Compound; Symmetry; Case; Theory; Remark; Result; expt.
LiSbO₂; P2₁/m, #11; -; SevenNet-l3i5 (machine-learned potential); -; compression modulus 8 GPa; -
ordered In₀.₇₅Ga₀.₂₅P₀.₇₅Sb₀.₂₅; Amm2, #38; -; DD-PBE0; -; "computed largest gap near E_F 0.611 eV; computed energy gap between occupied and unoccupied states 0.611 eV"; -
ScPtPdZn; I-4m2; neutral Sc vacancy, 32-atom cell; DFT (r2SCAN); -; DOS near E_F (about ±0.4 eV) 0.323 states/eV per atom; -
ZrTa₂C₃; I4/mmm, #139; -; DFT (PBEsol); -; computed energy band gap 0.00 eV; -
SrAl₆HfO₁₂; C2, #5; neutral V_Al defect (site 4 of 4), 40-atom host supercell; RS-DDH; doubtful; computed largest gap near E_F 2.709 eV; -
RhPdGa; I4mm, #107; -; hybrid DFT (HSE06); -; "DOS near E_F (about ±0.2 eV) 0.391 states/eV per atom; Fermi-surface average of v_F 7.564 10⁵ m/s"; -
iridium diphosphide; P2₁/c, #14; Ni_Ir defect, on 1 of 12 sublattice sites; SevenNet-l3i5 (machine-learned potential); -; energy of substitution 1.13 eV; -
ordered Pb₂CdTe₂.₅Se₀.₅; C2/m, #12; -; DFT (PBEsol); -; atomic volume 30.5 Å³/atom; -
barium triselenide; Pc, #7; -; evGW0@r2SCAN; -; "computed largest gap near E_F 1.669 eV; computed energy gap between occupied and unoccupied states 1.669 eV"; BaSe3 (P-421m): band gap = 1.6 eV (powder, optical absorption edge)
Zr₂SnS₂Se₄; Cm, #8; -; MACE-MPA-0+D3(BJ) (machine-learned potential); -; atomic volume 23.8 Å³/atom; -
Sc₂IrAg; Fm3̄m, #225; -; hybrid DFT (HSE06); -; computed energy band gap 0.00 eV; -
Ge5S2Se2Te; Cm; -; hybrid DFT (HSE06); -; computed energy band gap 0.38 eV; -
ordered LaNiAs₀.₅P₀.₅; P6̄m2, #187; -; PET-OMat-S (machine-learned potential); without LO-TO splitting; maximum zone-center phonon frequency (no LO-TO splitting) 259 cm⁻¹; -
In₇N₃P₃As; Cm, #8; C_P defect (site 1 of 3), on 1 of 6 sublattice sites; DFT (PBEsol); doubtful: it relaxed to a cell whose proportions differ from the given one's by over 8%; DOS near E_F (about ±0.4 eV) 0.138 states/eV per atom; -
ordered MgGe₀.₅Si₀.₅N₂; Pmn2₁, #31; -; PET-OMAD-S (machine-learned potential); -; "G_H 83.64 GPa; E_Hill 214.0 GPa; Hill-averaged Poisson ratio 0.280; polycrystalline longitudinal sound velocity 8.472 km/s; v_t (polycrystal) 4.686 km/s; Debye temperature from elastic constants 694.9 K"; -
half-Heusler ScNiSb; -; Hf_Sc defect, x_Hf = 12.5%; DFT (r2SCAN); -; "unit-cell edge length a 6.079 Å; mean distance between the dopant and its 4 nearest neighbours 2.587 Å; relative change in volume per atom -0.216 %"; -
Y₄N₃; I4/mmm, #139; -; HSEsol; -; computed energy band gap 0.00 eV; -
Bi₂OS₂; C2/m, #12; sheet, number of layers: 2; HISS+SOC; -; IP 6.05 eV; -
ZrSnS₄; Imma, #74; -; PET-MAD-S 1.6+D3(BJ) (machine-learned potential); -; atomic volume 23.4 Å³/atom; -
Y₆GaBi₂; P31m, #157; Lu_Y defect (11-fold site), on 1 of 18 sublattice sites; r2SCAN+SOC; -; DOS near E_F (about ±0.4 eV) 1.231 states/eV per atom; -
(112̄0) DyCd₂ surface; P6/mmm, #191; t_film = 7.4 Å; DFT (PBEsol); -; "degree of spin polarisation around E_F -66.90 %; largest on-site spin moment 4.695 μB"; -
(101̄0) Mg₃RhAl₃Si₂ surface; P6̄2m, #189; t_film = 17.4 Å; hybrid DFT (HSE06); -; DOS near E_F (about ±0.2 eV) 0.285 states/eV per atom; -
ScZrRuIr; Imm2, #44; -; r2SCAN+SOC; -; atomic volume 17.0 Å³/atom; -
(101̄0) WCo₄Al surface; P3̄m1, #164; t_film = 12.0 Å; DFT (r2SCAN); -; net magnetization 1.14 μ_B/atom; -
TiNiCu₂; P2₁/m, #11; -; DFT (PBEsol); -; compression modulus 168 GPa; -
GaAl₂P₂Sb; Imm2, #44; Bi_Sb defect, on 1 of 5 sublattice sites; DFT (r2SCAN); -; energy of substitution 0.70 eV; -
PdCuF₆; R3̄, #148; Ni_Cu defect, on 1 of 4 sublattice sites; BEEF-vdW; -; "DOS near E_F (about ±0.4 eV) 0.311 states/eV per atom; degree of spin polarisation around E_F -90.13 %; M_tot per cell 4.997 μB; largest on-site spin moment 1.615 μB"; -
Na3ErCl6; P21/c; (010) surface, 3.6 Å film; HISS; -; IP 7.99 eV; -
ordered Cd₀.₆Zn₀.₄Se₀.₂Te₀.₈; I4̄m2, #119; -; DFT-LDA; -; orientationally averaged effective hole mass (harmonic average) 0.128 m₀; -
Fe4PdPt4; I4/mmm; -; DFT (PBEsol); -; enthalpy of formation -0.11 eV/atom; -
BaPdSi₃; I4mm, #107; -; HSE12s; -; DOS near E_F (about ±0.4 eV) 0.294 states/eV per atom; -
NbMn₈Ru₃; P3m1, #156; -; DFT (r2SCAN); -; DOS near E_F (about ±0.4 eV) 1.063 states/eV per atom; -